Relaxed structures from a DFT study of Fe on Pb's site in PbZrO3 (Pbam)

They can include metastable forms and reference structures, such as a clean host or a free molecule. Learned potentials proposed many of the starting structures, and made any amorphous part.

A periodic cell (FeO48Pb15Zr16, charge -3, atomic moments summing to 1.3 μB), relaxed in r2SCAN with forces of up to 0.19 eV/Å left:
80
Lattice="-5.9157 0 8.2202 5.9157 0 8.2202 0 11.8259 0" pbc="T T T"
Zr -1.41 1.502 1.965
O 0.348 2.673 1.979
Zr 1.44 4.448 2.04
O -0.113 8.966 1.974
Zr -1.384 7.383 2.096
O 0.004 5.904 2.265
O -0.025 11.727 2.438
Pb 1.814 7.415 4.042
Pb -1.178 10.443 4.034
O -1.294 1.787 4.108
O 1.663 4.084 4.133
O -1.655 7.748 4.145
O 1.428 9.984 4.129
Pb 1.22 1.6 4.188
Pb -1.756 4.328 4.27
O -2.993 5.967 5.813
O 3.001 0.028 5.927
O 2.859 6.036 5.916
O -0.04 11.737 5.866
O -2.923 0.019 6.021
O -0.098 5.787 5.991
Zr 1.602 10.43 6.148
Zr -1.506 1.463 6.167
O 0.294 2.712 6.197
O -2.611 3.206 6.25
Zr 1.495 4.479 6.175
Zr -1.392 7.369 6.175
Zr -4.347 10.428 6.179
Zr 4.503 1.499 6.283
O 3.163 3.076 6.387
O -3.071 8.761 6.434
O 2.865 8.828 6.473
O -0.057 8.887 6.523
O 4.532 0.876 8.234
O -1.155 1.371 8.234
Pb 1.291 1.763 8.229
Fe -5.503 2.995 8.236
O 1.252 4.349 8.232
Pb -1.612 4.394 8.232
Pb 4.272 4.44 8.231
O -4.038 4.619 8.234
O -1.743 7.012 8.234
O 4.349 7.297 8.235
Pb -4.129 7.62 8.233
Pb 1.843 7.597 8.225
Pb 4.742 10.207 8.24
Pb -1.054 10.273 8.227
O -4.66 10.427 8.235
O 1.278 10.683 8.235
O -3.081 8.753 10.038
O 2.859 8.819 10.004
O -0.064 8.898 9.953
O 3.161 3.071 10.087
O -2.609 3.208 10.22
Zr -1.502 1.465 10.301
O 0.292 2.719 10.271
Zr 1.495 4.474 10.291
Zr -1.39 7.372 10.29
Zr -4.346 10.432 10.292
Zr 1.603 10.427 10.317
O -2.914 0.015 10.446
O 3.018 0.011 10.545
O -0.091 5.793 10.479
O 2.867 6.027 10.564
O -0.027 11.75 10.613
O -2.989 5.966 10.653
Pb -1.749 4.332 12.192
Pb 1.217 1.596 12.289
O 1.661 4.086 12.337
O -1.656 7.749 12.324
O 1.422 9.982 12.34
O -1.294 1.794 12.361
Pb 1.818 7.408 12.411
Pb -1.162 10.436 12.422
O -0.027 11.728 14.029
O 0.001 5.905 14.2
Zr 1.437 4.449 14.428
Zr -1.383 7.387 14.37
O 0.351 2.67 14.493
O -0.11 8.967 14.497

A periodic cell (FeO48Pb15Zr16, charge -3, atomic moments summing to 1.4 μB), relaxed in r2SCAN with forces of up to 0.12 eV/Å left:
80
Lattice="-5.9157 0 8.2202 5.9157 0 8.2202 0 11.8259 0" pbc="T T T"
O -0.024 8.903 1.728
O 0.025 2.924 1.888
Zr 1.409 4.376 2.037
Zr -1.371 1.459 2.051
O 0.008 5.912 2.107
Zr -1.41 7.353 2.06
O -0.165 11.699 2.355
O -1.776 1.801 4.051
O 1.711 4.32 4.105
Pb 1.765 7.252 4.136
O -1.623 7.699 4.082
O 1.318 10.038 4.067
Pb -1.078 10.248 4.137
Pb 1.628 1.358 4.283
Pb -1.754 4.332 4.325
O -2.994 5.966 5.766
O -0.069 11.792 5.796
O 2.806 0.137 5.914
O -3.156 0.196 5.907
O -0.071 5.853 5.969
O 2.801 6.111 6.032
Zr -1.479 1.427 6.147
O 0.057 2.909 6.203
O -2.726 3.233 6.222
Zr 1.405 4.4 6.169
Zr -1.422 7.363 6.192
O -0.016 8.87 6.165
Zr -4.359 10.343 6.208
Zr 1.539 10.3 6.172
O 3.054 3.083 6.429
O -3.031 8.804 6.361
O 2.963 8.905 6.429
Fe -3.07 0.213 7.985
Pb 1.853 7.281 8.103
O 4.244 1.173 8.212
O -1.675 1.646 8.219
Pb -1.701 4.18 8.225
Pb 4.172 4.268 8.208
O -4.143 4.724 8.21
O 1.648 4.794 8.219
O -1.697 7.012 8.22
O 4.203 7.097 8.207
O 1.366 10.698 8.205
O -4.702 10.844 8.22
Pb -1.427 10.156 8.278
Pb 4.657 10.194 8.255
Pb 1.792 1.367 8.354
Pb -4.152 7.275 8.45
O 3.039 3.056 9.897
O -2.962 8.906 9.975
O 3.026 8.955 9.993
O 0.121 2.795 10.165
O -2.716 3.253 10.234
Zr -4.335 10.418 10.226
Zr -1.517 1.376 10.259
Zr 1.404 4.386 10.281
Zr -1.379 7.332 10.28
O 0.054 8.792 10.306
Zr 1.53 10.273 10.254
O 2.701 0.225 10.373
O -3.139 6.126 10.448
O -0.135 5.755 10.485
O 2.822 6.051 10.513
O -0.161 11.71 10.547
O -3.167 0.195 10.799
Pb 1.633 1.369 12.235
Pb -1.73 4.217 12.193
O 1.672 4.101 12.314
O -1.7 7.634 12.334
O 1.383 10.16 12.334
O -1.643 1.865 12.357
Pb 1.814 7.306 12.37
Pb -1.107 10.309 12.354
O -0.137 11.727 14.045
O 0.059 5.936 14.218
Zr -1.373 1.449 14.398
Zr 1.411 4.378 14.403
Zr -1.371 7.354 14.359
O 0.022 2.934 14.57
O -0.102 8.959 14.614

A periodic cell (FeO48Pb15Zr16, charge -1, atomic moments summing to 2.9 μB), relaxed in r2SCAN with forces of up to 0.13 eV/Å left:
80
Lattice="-5.9157 0 8.2202 5.9157 0 8.2202 0 11.8259 0" pbc="T T T"
O -0.137 8.958 1.824
O 0.278 2.75 1.946
Zr -1.47 1.449 2.046
Zr -1.391 7.369 2.067
O -0.023 5.84 2.174
O -0.028 11.755 2.46
Pb 1.181 1.481 4.131
O -1.322 1.82 4.13
O 1.672 4.066 4.111
Pb -1.778 4.383 4.061
Pb 1.834 7.414 4.118
O -1.619 7.731 4.111
O 1.357 9.965 4.108
Pb -1.158 10.382 4.135
O -2.949 5.919 5.776
O 2.96 5.919 5.839
O 0.009 11.799 5.795
O 2.973 0.004 5.952
O -0.002 5.885 6.012
O -2.897 11.789 5.972
Zr 1.569 10.372 6.145
Zr -1.537 1.468 6.175
Zr -4.428 4.438 6.159
Zr 1.439 4.441 6.151
Zr -1.404 7.364 6.164
Zr -4.358 10.406 6.177
O 0.24 2.776 6.367
O -2.691 3.14 6.366
O 3.195 3.098 6.384
O -3.138 8.719 6.377
O 2.787 8.731 6.388
O -0.155 8.979 6.429
O 4.646 1.113 8.216
O -1.135 1.159 8.221
Pb 1.262 1.542 8.211
Fe -5.551 2.408 8.231
Pb -1.696 4.385 8.215
Pb 4.151 4.438 8.206
O -4.105 4.736 8.219
O 1.71 4.692 8.219
O -1.771 7.038 8.218
O 4.18 7.144 8.219
Pb -4.162 7.524 8.223
Pb 1.787 7.49 8.217
Pb 4.774 10.242 8.225
Pb -1.151 10.281 8.221
O -4.685 10.553 8.22
O 1.221 10.686 8.218
O -3.108 8.747 10.043
O 2.815 8.756 10.036
O -0.133 8.958 10.003
O 0.268 2.754 10.082
O 3.227 3.124 10.067
O -2.665 3.163 10.087
Zr -1.539 1.461 10.26
Zr -4.434 4.447 10.271
Zr 1.436 4.449 10.279
Zr -1.411 7.37 10.276
Zr -4.359 10.399 10.266
Zr 1.567 10.367 10.293
O -0.04 5.85 10.421
O 2.944 0.031 10.483
O -2.931 11.824 10.475
O 2.944 5.931 10.603
O -0.008 11.791 10.644
O -2.975 5.934 10.659
Pb 1.183 1.481 12.26
O -1.321 1.83 12.307
O 1.666 4.065 12.323
Pb -1.774 4.385 12.323
O -1.62 7.729 12.328
O 1.357 9.966 12.329
Pb -1.152 10.376 12.335
Pb 1.832 7.417 12.368
O -0.01 11.772 13.976
O 0.02 5.881 14.263
Zr -1.472 1.451 14.384
Zr -1.387 7.361 14.373
O 0.25 2.776 14.522
O -0.165 8.984 14.599

A periodic cell (FeO48Pb15Zr16, charge -1, atomic moments summing to 3 μB), relaxed in r2SCAN with forces of up to 0.15 eV/Å left:
80
Lattice="-5.9157 0 8.2202 5.9157 0 8.2202 0 11.8259 0" pbc="T T T"
O -0.174 8.98 1.843
O 0.242 2.77 1.933
Zr 1.474 4.428 2.059
Zr -1.394 7.353 2.057
O 0.028 5.888 2.175
O -0.021 11.755 2.448
Pb 1.823 7.416 4.037
O -1.32 1.815 4.118
O 1.672 4.057 4.114
O -1.633 7.72 4.107
O 1.356 9.964 4.102
Pb -1.159 10.37 4.069
Pb 1.179 1.499 4.19
Pb -1.764 4.369 4.164
O -2.996 5.934 5.774
O -0.029 11.764 5.795
O 2.916 5.943 5.851
O -2.951 0.006 5.966
O 2.926 0.043 5.965
O -0.082 5.809 5.999
Zr 1.563 10.362 6.136
Zr -1.54 1.446 6.171
Zr 4.439 1.439 6.171
Zr 1.436 4.452 6.154
Zr -1.416 7.367 6.156
Zr -4.363 10.396 6.161
O 0.279 2.73 6.319
O -2.647 3.173 6.311
O 3.227 3.118 6.372
O -3.099 8.744 6.4
O 2.829 8.773 6.418
O -0.116 8.926 6.451
O 4.681 1.144 8.213
O -1.148 1.184 8.212
Pb 1.269 1.559 8.219
Fe -5.49 2.473 8.204
Pb -1.698 4.382 8.218
Pb 4.144 4.423 8.218
O -4.126 4.65 8.214
O 1.676 4.655 8.211
O -1.775 7.011 8.214
O 4.192 7.135 8.216
Pb -4.171 7.547 8.209
Pb 1.793 7.495 8.206
Pb 4.774 10.233 8.199
Pb -1.145 10.271 8.205
O -4.678 10.515 8.213
O 1.216 10.688 8.213
O 3.182 3.079 10.029
O 2.788 8.736 10.03
O -0.152 8.96 9.991
O 0.244 2.759 10.093
O -2.68 3.145 10.105
O -3.144 8.706 10.058
Zr 4.441 1.449 10.262
Zr -1.537 1.458 10.257
Zr 1.444 4.435 10.278
Zr -1.405 7.353 10.265
Zr -4.361 10.409 10.255
Zr 1.566 10.368 10.283
O -0.026 5.856 10.429
O -2.902 11.788 10.455
O 2.978 11.821 10.461
O 2.944 5.923 10.581
O -0.006 11.782 10.632
O -2.961 5.915 10.651
Pb 1.177 1.505 12.292
O -1.321 1.809 12.309
O 1.671 4.056 12.318
Pb -1.779 4.36 12.329
Pb 1.828 7.404 12.31
O -1.629 7.721 12.319
O 1.353 9.961 12.321
Pb -1.157 10.374 12.3
O -0.053 11.727 13.991
O -0.037 5.825 14.261
Zr 1.461 4.437 14.376
Zr -1.401 7.361 14.363
O 0.284 2.725 14.462
O -0.128 8.934 14.608

A periodic cell (FeO96Pb31Zr32, charge -1, atomic moments summing to 3 μB), relaxed in r2SCAN:
160
Lattice="0 11.8259 -8.2202 0 -11.8259 -8.2202 -11.8314 0 -8.2202" pbc="T T T"
O -8.854 -0.012 -22.364
Pb -10.67 1.495 -20.602
O -10.497 -1.862 -20.547
O -10.181 4.06 -20.525
O -5.926 -0.022 -18.879
O -8.867 -0.005 -18.648
Zr -10.391 -7.381 -18.523
Zr -10.298 -1.46 -18.509
Zr -7.448 1.464 -18.499
Zr -10.41 4.448 -18.492
O -5.706 2.788 -18.275
O -9.042 -3.076 -18.192
O -6.088 -2.851 -18.22
O -11.641 2.814 -18.243
O -8.672 3.093 -18.238
Fe -11.335 -9.201 -16.442
Pb -7.632 -7.46 -16.445
O -10.114 -7.241 -16.443
O -7.698 -4.837 -16.442
Pb -10.077 -4.343 -16.441
Pb -7.134 -1.536 -16.442
O -10.656 -1.136 -16.443
O -4.727 -1.119 -16.443
O -7.075 1.146 -16.442
Pb -10.62 1.526 -16.444
Pb -4.688 1.526 -16.443
Pb -7.67 4.383 -16.443
O -10.044 4.774 -16.443
O -7.689 7.094 -16.442
Pb -10.09 7.496 -16.441
O -10.609 10.56 -16.442
O -9.041 -3.076 -14.693
O -6.087 -2.85 -14.665
O -3.147 -3.095 -14.637
O -0.202 -2.83 -14.61
O -11.641 2.815 -14.645
O -5.705 2.789 -14.611
O -8.671 3.093 -14.648
O -2.728 3.122 -14.596
O -9.086 8.725 -14.584
O -11.583 -9.086 -14.459
O -8.609 -8.67 -14.54
Zr -7.464 -10.358 -14.396
Zr -10.39 -7.383 -14.364
Zr -4.489 -7.385 -14.389
Zr -7.345 -4.453 -14.389
Zr -10.296 -1.46 -14.376
Zr -4.379 -1.468 -14.386
Zr -7.447 1.464 -14.385
Zr -1.512 1.454 -14.401
Zr -10.409 4.447 -14.393
Zr -4.505 4.442 -14.382
Zr -7.342 7.371 -14.379
Zr -10.291 10.402 -14.401
O -5.949 -5.948 -14.238
O -8.863 -0.007 -14.237
O -2.96 0.003 -14.226
O -5.927 5.907 -14.21
O -8.911 -5.891 -14.013
O -2.976 -5.911 -14.011
O -0.042 -0.06 -13.974
O -5.925 -0.021 -14.005
O -8.879 5.92 -14.03
O -2.985 5.919 -14.031
Pb -7.712 -7.414 -12.362
Pb -1.157 -1.469 -12.36
O -10.182 4.061 -12.36
Pb -1.809 4.401 -12.368
Pb -10.03 7.411 -12.399
Pb -7.095 10.386 -12.353
Pb -4.754 -10.361 -12.328
O -7.231 -9.987 -12.329
O -4.282 -7.765 -12.338
Pb -1.807 -7.424 -12.293
Pb -4.112 -4.455 -12.33
Pb -10.031 -4.417 -12.271
O -7.564 -4.071 -12.342
O -1.64 -4.098 -12.33
O -10.496 -1.862 -12.338
O -4.587 -1.846 -12.335
Pb -7.097 -1.44 -12.316
Pb -10.67 1.496 -12.281
Pb -4.752 1.463 -12.336
O -7.232 1.839 -12.336
O -1.352 1.829 -12.32
O -4.284 4.062 -12.327
Pb -7.712 4.412 -12.3
Pb -4.111 7.373 -12.338
O -7.563 7.754 -12.323
O -4.587 9.981 -12.33
O -5.927 -0.005 -10.66
O -8.911 5.934 -10.652
O -2.978 5.915 -10.653
O -8.881 -5.905 -10.636
O -2.985 -5.908 -10.634
O -0.018 -0.029 -10.649
O -5.929 -5.921 -10.455
O -8.849 -0.017 -10.522
O -0.054 -5.979 -10.4
O -2.98 0.01 -10.412
O -5.952 5.877 -10.427
O -0.001 5.908 -10.422
Zr -1.513 -10.371 -10.264
Zr -4.506 -7.383 -10.282
Zr -7.343 -4.455 -10.287
Zr -1.418 -4.455 -10.286
Zr -4.382 -1.468 -10.291
Zr -10.291 -1.423 -10.263
Zr -7.466 1.469 -10.269
Zr -1.53 1.453 -10.28
Zr -4.49 4.443 -10.276
Zr -7.346 7.374 -10.275
Zr -1.429 7.37 -10.276
Zr -4.378 10.357 -10.279
O -11.589 2.745 -10.205
O -2.731 -8.707 -10.068
O -9.086 -3.102 -10.078
O -8.613 3.153 -10.126
O -0.203 8.998 -10.054
O -3.153 -3.097 -10.045
O -0.159 -2.86 -10.014
O -6.114 -2.82 -10.034
O -5.714 2.802 -10.024
O -2.765 3.089 -10.017
O -3.149 8.729 -10.028
O -1.196 -10.598 -8.223
Pb -1.78 -7.37 -8.223
O -4.234 -7.1 -8.222
O -1.783 -4.714 -8.222
Pb -4.164 -4.366 -8.222
Pb -7.115 -1.554 -8.222
Pb -1.193 -1.552 -8.221
O -4.748 -1.159 -8.223
O -7.113 1.143 -8.222
O -1.171 1.127 -8.222
Pb -4.689 1.524 -8.223
Pb -1.737 4.369 -8.224
O -4.144 4.773 -8.222
O -1.78 7.042 -8.222
Pb -4.178 7.446 -8.223
Pb -1.156 10.302 -8.22
O -3.152 -3.096 -6.398
O -0.158 -2.861 -6.43
O -6.112 -2.821 -6.408
O -5.712 2.801 -6.42
O -2.764 3.09 -6.43
Zr -1.417 -4.456 -6.158
Zr -4.381 -1.466 -6.155
Zr -1.53 1.454 -6.165
Zr -1.427 7.368 -6.169
O -0.052 -5.981 -6.044
O -2.977 0.009 -6.032
O 0.001 5.909 -6.022
O -5.928 -0.007 -5.785
O -0.015 -0.028 -5.796
O -1.64 -4.098 -4.115
Pb -1.157 -1.468 -4.087
O -1.352 1.829 -4.126
O -0.038 -0.055 -2.474
O -2.958 0.001 -2.219

A periodic cell (FeO48Pb15Zr16, charge -1, atomic moments summing to 3 μB), relaxed in r2SCAN with forces of up to 0.12 eV/Å left:
80
Lattice="-5.9157 0 8.2202 5.9157 0 8.2202 0 11.8259 0" pbc="T T T"
O 0.087 2.913 1.731
O -0.233 9.038 1.851
Zr 1.424 4.451 2.022
Zr -1.433 7.376 2.047
O 0.05 5.975 2.168
O 0.048 0.029 2.253
Pb 1.829 7.4 4.013
O -1.291 1.811 4.12
O 1.609 4.077 4.092
Pb -1.826 4.41 4.138
O -1.628 7.777 4.094
O 1.324 10.014 4.084
Pb -1.154 10.391 4.082
Pb 1.31 1.568 4.461
O -2.963 5.918 5.76
O 2.964 5.904 5.766
O -0.026 11.79 5.847
O -2.944 11.809 5.933
O 2.954 11.817 5.947
O -0.042 5.897 6.038
Zr -1.44 7.397 6.138
Zr 1.543 10.355 6.142
Zr -1.571 1.459 6.159
Zr 4.454 1.466 6.227
Zr 1.419 4.497 6.166
Zr -4.376 10.395 6.159
O -2.738 3.146 6.327
O 3.127 3.087 6.314
O -3.173 8.718 6.321
O 0.203 2.831 6.385
O 2.765 8.728 6.391
O -0.177 8.991 6.408
O -1.146 1.158 8.184
O 4.456 1.157 8.212
Pb 1.234 1.548 8.249
Pb -1.778 4.404 8.181
O 1.792 4.748 8.206
O -4.132 4.844 8.189
O -1.815 7.062 8.196
O 4.159 7.062 8.199
Pb -4.189 7.468 8.188
Pb 1.745 7.484 8.239
Pb -1.159 10.327 8.209
Pb 4.718 10.343 8.227
O -4.719 10.455 8.18
O 1.217 10.692 8.208
Pb 4.176 4.318 8.253
Fe -4.363 1.49 9.817
O -2.899 2.994 9.925
O 0.15 2.858 10.041
O 3.116 3.086 10.049
O 2.775 8.749 9.994
O -0.176 8.985 9.979
O -3.188 8.666 10.08
Zr -1.51 1.461 10.248
Zr -4.4 10.336 10.234
O -2.976 11.817 10.228
Zr 4.432 1.48 10.26
Zr 1.43 4.465 10.276
Zr -1.418 7.368 10.255
Zr 1.55 10.384 10.287
O 0.029 5.943 10.374
O 2.998 11.798 10.485
O 0.014 0.006 10.582
O -2.92 5.859 10.631
O 2.971 5.92 10.614
O -1.421 1.779 12.278
O 1.651 4.103 12.314
O -1.641 7.744 12.303
O 1.301 9.976 12.311
Pb 1.117 1.523 12.366
Pb -1.786 4.413 12.434
Pb 1.796 7.37 12.365
Pb -1.141 10.336 12.379
O -0.018 11.812 13.983
O 0.019 5.941 14.195
O 0.095 2.887 14.394
Zr 1.402 4.414 14.403
Zr -1.431 7.384 14.373
O -0.245 9.044 14.502

A periodic cell (FeO48Pb15Zr16, charge +3, atomic moments summing to 2.9 μB), relaxed in r2SCAN with forces of up to 0.18 eV/Å left:
80
Lattice="-5.9157 0 8.2202 5.9157 0 8.2202 0 11.8259 0" pbc="T T T"
O -0.006 8.902 1.678
O 0.559 2.447 1.752
O -0.093 5.751 2.148
Zr -1.401 7.34 2.068
O -0.086 11.78 2.253
O -1.282 1.824 4.05
O 1.654 4.056 4.08
O -1.6 7.831 4.085
O 1.463 10.149 4.077
Pb -1.756 4.461 4.184
Pb 1.825 7.299 4.241
Pb 1.266 1.588 4.289
Pb -1.207 10.329 4.418
O 0.039 0.043 5.844
O 3.007 5.917 5.787
O -2.917 5.969 5.766
O -2.824 11.724 5.888
O 0.064 5.964 5.957
O 3.01 0.036 6.215
Zr -1.545 1.492 6.155
Zr 1.472 4.452 6.163
Zr -1.396 7.387 6.172
Zr -4.403 10.432 6.161
Zr 1.596 10.402 6.185
O 0.224 2.812 6.267
O -2.721 3.15 6.261
O -0.228 9.119 6.253
O 3.139 3.046 6.436
O -3.156 8.78 6.382
O 2.822 8.774 6.432
Pb -4.177 7.359 8.101
O -1.19 1.274 8.183
Pb 1.238 1.48 8.161
Pb -1.657 4.436 8.174
Pb 4.206 4.482 8.155
O -4.064 4.781 8.194
O 1.794 4.767 8.204
O -1.732 7.032 8.197
O 4.176 7.045 8.21
Pb 4.545 10.202 8.221
O 1.188 10.706 8.217
O 5.083 1.16 8.318
Pb 1.788 7.462 8.292
Pb -1.186 10.331 8.294
O -4.8 11.088 8.253
Fe -5.094 0.853 9.176
O -2.926 8.925 9.933
O 2.933 8.906 9.932
O -3.485 0.46 10.011
O 3.246 3.205 10.011
O -0.028 8.868 9.958
O -2.566 3.32 10.109
Zr -1.541 1.545 10.222
O 0.242 2.738 10.167
Zr -4.396 4.469 10.24
O 2.772 0.169 10.344
Zr 4.218 1.514 10.334
Zr 1.441 4.483 10.263
Zr -1.396 7.383 10.281
Zr -4.394 10.161 10.308
Zr 1.502 10.338 10.291
O -0.122 5.779 10.393
O -0.274 11.666 10.507
O -3.076 6.027 10.634
O 2.862 6.066 10.568
Pb 1.125 1.61 12.32
O -1.499 1.697 12.312
O 1.714 4.144 12.292
Pb -1.713 4.37 12.265
O -1.577 7.751 12.328
O 1.31 10.042 12.34
Pb 1.787 7.376 12.423
Pb -1.176 10.43 12.381
O -0.01 -0.001 13.939
O 0.129 2.903 14.306
O 0.137 6.017 14.29
Zr -1.423 1.5 14.418
Zr 1.455 4.406 14.387
Zr -1.363 7.398 14.371
O -0.14 9.047 14.741

A periodic cell (FeO48Pb15Zr16, charge +3, atomic moments summing to 2.9 μB), relaxed in r2SCAN with forces of up to 0.21 eV/Å left:
80
Lattice="-5.9157 0 8.2202 5.9157 0 8.2202 0 11.8259 0" pbc="T T T"
O 0.482 2.217 1.198
O -0.058 8.904 1.625
Zr -1.501 1.395 2.104
O -0.121 5.686 2.093
Zr -1.377 7.327 2.061
Zr 1.473 10.4 2.098
O -0.127 11.691 2.616
O 1.48 4.07 4.038
O -1.245 1.923 4.079
Pb -1.751 4.368 4.103
Pb 1.764 7.336 4.109
O -1.641 7.699 4.093
O 1.473 9.947 4.099
Pb 1.194 1.383 4.196
Pb -1.311 10.361 4.284
O -3.075 5.997 5.82
O 2.862 6.026 5.816
O 0.014 11.813 5.76
O 2.893 0.054 5.912
Zr 4.262 1.492 6.004
O -0.074 5.856 6.046
O -2.811 11.748 5.977
Zr 1.428 4.439 6.104
Zr -1.532 1.489 6.164
Zr -4.457 4.406 6.209
Zr -1.432 7.363 6.166
Zr 1.528 10.32 6.157
Zr -4.39 10.424 6.156
O -2.719 3.144 6.295
O 3.191 3.155 6.288
O 0.242 2.77 6.375
O -0.168 8.996 6.351
O 2.903 8.841 6.543
O -3.098 8.878 6.546
Fe -5.464 1.236 7.894
O 4.574 0.962 8.169
O -1.185 1.182 8.203
Pb 1.237 1.501 8.205
Pb -1.644 4.412 8.164
Pb 4.223 4.425 8.192
O 1.774 4.697 8.207
O -4.028 4.787 8.205
O -1.721 7.018 8.22
O 4.148 7.008 8.212
Pb 1.807 7.369 8.217
Pb -4.202 7.465 8.202
Pb 4.491 10.084 8.241
Pb -1.273 10.297 8.171
O 1.206 10.689 8.222
O -4.754 11.409 8.34
O -3.083 8.845 9.936
O 2.913 8.862 9.949
O 0.313 2.715 10.087
O 3.314 3.158 10.141
Zr -1.556 1.445 10.22
O -2.631 3.19 10.156
Zr -4.393 4.407 10.203
Zr -1.446 7.374 10.242
O -0.175 9 10.167
Zr 1.45 4.442 10.261
Zr 1.526 10.354 10.269
O 2.885 0.105 10.437
O -0.116 5.798 10.443
O -3.076 5.946 10.617
O 2.833 6.035 10.594
O -2.883 11.756 10.562
O -0.018 11.814 10.587
Pb -1.332 10.284 12.039
Pb 1.233 1.486 12.112
Pb -1.702 4.453 12.215
O -1.221 1.837 12.306
Pb 1.795 7.288 12.335
O -1.695 7.755 12.326
O 1.549 4.084 12.351
O 1.354 10.182 12.402
O -0.072 5.81 14.249
O 0.181 0.334 14.414
Zr -1.398 7.367 14.364
O -0.097 9.008 14.788
O 0.186 2.73 15.023

A periodic cell (FeO48Pb15Zr16, charge +3, net moment 3 μB), relaxed in HSE06:
80
Lattice="-5.9157 0 8.2202 5.9157 0 8.2202 0 11.8259 0" pbc="T T T"
O -0.136 8.918 1.922
Zr 1.413 4.428 2
O 0.187 2.799 2.057
Zr -1.417 7.381 2.061
O -0.097 5.805 2.182
O -0.182 11.695 2.305
Pb 1.149 1.619 3.903
Pb -1.651 4.388 3.869
O 1.619 4.14 4.1
Pb 1.829 7.362 4.117
O -1.609 7.678 4.145
O 1.26 10.044 4.133
Pb -1.088 10.295 4.061
O -1.28 1.752 4.152
O -2.91 5.769 5.795
O 2.956 5.953 5.865
O -0.1 11.697 6.001
O 3.04 11.763 5.956
Zr 1.44 4.451 6.138
O 0.07 5.935 6.122
O -3.141 0.147 6.169
Zr -1.377 1.462 6.16
Zr 4.335 1.457 6.199
Zr -4.443 4.507 6.174
Zr -1.374 7.334 6.171
Zr -4.39 10.223 6.211
Zr 1.581 10.369 6.151
Fe -4.412 1.446 6.319
O 3.176 3.104 6.269
O -3.103 2.701 6.411
O 0.127 2.867 6.384
O -3.105 8.697 6.358
O 2.782 8.729 6.374
O -0.104 8.902 6.498
Pb 1.774 7.492 8.089
Pb -1.096 10.292 8.141
O 4.321 1.237 8.234
Pb 1.263 1.49 8.184
Pb 4.18 4.351 8.164
O 1.828 4.673 8.215
O -4.101 4.75 8.206
O -1.785 7.038 8.242
O 4.161 7.108 8.235
O -4.695 10.373 8.25
O -1.16 1.194 8.258
Pb -1.727 4.534 8.348
Pb 4.79 10.284 8.302
O 1.273 10.675 8.274
Pb -4.122 7.505 8.359
O 0.34 2.732 10.063
O 3.286 3.254 10.149
O -3.083 8.781 10.12
O -0.152 9.042 10.127
Zr -1.647 1.432 10.203
Zr 4.439 1.504 10.219
O -2.682 3.185 10.188
Zr 1.48 4.535 10.226
O 2.865 8.877 10.165
O -0.099 5.801 10.324
Zr -1.409 7.389 10.298
Zr -4.373 10.379 10.274
Zr 1.518 10.357 10.333
O -3.048 0.068 10.49
O -3.009 5.971 10.579
O -0.051 0.037 10.671
O 2.594 0.429 10.711
O 2.88 5.963 10.708
Pb 1.063 1.648 11.794
O -1.13 1.834 12.31
O 1.563 3.805 12.297
Pb -1.816 4.389 12.272
O -1.6 7.719 12.338
Pb -1.169 10.198 12.299
Pb 1.898 7.45 12.369
O 1.272 10.047 12.385
O 0.014 5.87 14.244
O 0.217 0.196 14.31
Zr -1.403 7.342 14.395
O -0.243 9.076 14.544
O 0.256 2.724 14.662

A periodic cell (FeO48Pb15Zr16, charge +2, net moment 4 μB), relaxed in HSE06 with forces of up to 0.12 eV/Å left:
80
Lattice="-5.9157 0 8.2202 5.9157 0 8.2202 0 11.8259 0" pbc="T T T"
O 0.206 2.775 1.76
O -0.166 8.919 1.779
Zr -1.399 7.322 2.065
O -0.077 5.768 2.197
O -0.008 11.789 2.438
Pb -1.634 4.362 3.812
Pb 1.865 7.523 4.043
Pb 1.176 1.346 4.13
O -1.23 1.848 4.096
O 1.464 4.069 4.089
O -1.655 7.658 4.102
O 1.351 9.983 4.108
Pb -1.12 10.271 4.216
O 0.055 0.034 5.804
O 2.976 5.85 5.856
O -2.901 11.785 5.91
O -3.013 5.968 6.006
O 2.964 11.814 6.037
Zr 1.419 4.449 6.101
Zr -4.345 4.484 6.06
O 0.012 5.901 6.109
Zr -1.567 1.448 6.155
O 3.204 3.097 6.202
Zr -1.386 7.334 6.165
Zr 1.565 10.328 6.169
Zr -4.361 10.418 6.155
O -3.15 8.755 6.302
O -0.203 9.031 6.286
O -2.735 3.097 6.362
O 2.787 8.694 6.382
O 0.143 2.879 6.542
O -1.225 1.179 8.208
Pb 1.149 1.527 8.207
O 4.842 1.485 8.207
Fe -5.678 2.76 8.208
Pb -1.501 4.136 8.192
O -4.595 4.202 8.207
Pb 4.006 4.583 8.2
O 1.814 4.68 8.208
O 4.126 6.951 8.207
O -1.691 7.337 8.209
Pb 1.756 7.461 8.209
Pb -4.071 7.633 8.207
Pb -1.179 10.174 8.208
Pb 4.847 10.173 8.212
O -4.657 10.486 8.207
O 1.185 10.535 8.206
O 0.153 2.869 9.886
O 2.792 8.698 10.032
O -2.734 3.1 10.055
O -3.148 8.755 10.114
O -0.199 9.027 10.125
O 3.211 3.102 10.215
Zr 1.564 10.325 10.247
Zr 4.377 1.381 10.335
Zr -1.569 1.453 10.256
Zr 1.418 4.451 10.31
O 0.009 5.899 10.316
Zr -1.386 7.335 10.253
Zr -4.36 10.416 10.26
Zr -4.341 4.484 10.353
O -3.012 5.968 10.423
O 2.959 11.816 10.373
O -2.907 11.79 10.508
O 0.05 0.03 10.614
O 2.973 5.855 10.561
Pb -1.119 10.281 12.206
Pb 1.172 1.354 12.273
O -1.23 1.854 12.319
O 1.467 4.072 12.325
O -1.656 7.658 12.316
O 1.353 9.981 12.306
Pb 1.864 7.522 12.375
Pb -1.633 4.368 12.589
O -0.007 11.789 13.97
O -0.077 5.77 14.215
Zr -1.538 1.385 14.3
Zr -1.399 7.325 14.35
O -0.168 8.922 14.636
O 0.204 2.776 14.655
